| Crystal | Symmetry | Functional | Electronic band gap at the r2SCAN+SOC level [eV] | experiment |
|---|---|---|---|---|
| C4H11N2O6P | P2_1 | r2SCAN with spin–orbit coupling | 5.38 | - |
| Li4ZnBr6 | Cc | r2SCAN with spin–orbit coupling | 4.66 | - |
| C8H16Br2S2Se | C2/c | r2SCAN with spin–orbit coupling | 2.31 | - |
| spinel CuIn5S8 | - | r2SCAN with spin–orbit coupling | 0.37 | CuIn5S8 (alloy, Fd-3m): band gap 1.3 eV (optical absorption) |
| PbHCl3 | P-1 | r2SCAN with spin–orbit coupling | 3.53 | - |
| Na5Zr2F13 | C2/m | r2SCAN with spin–orbit coupling | 7.03 | - |
| Zn2AsAt | I-42d | r2SCAN with spin–orbit coupling | 0.79 | - |
| C10H18O4 | P-1 | r2SCAN with spin–orbit coupling | 5.29 | - |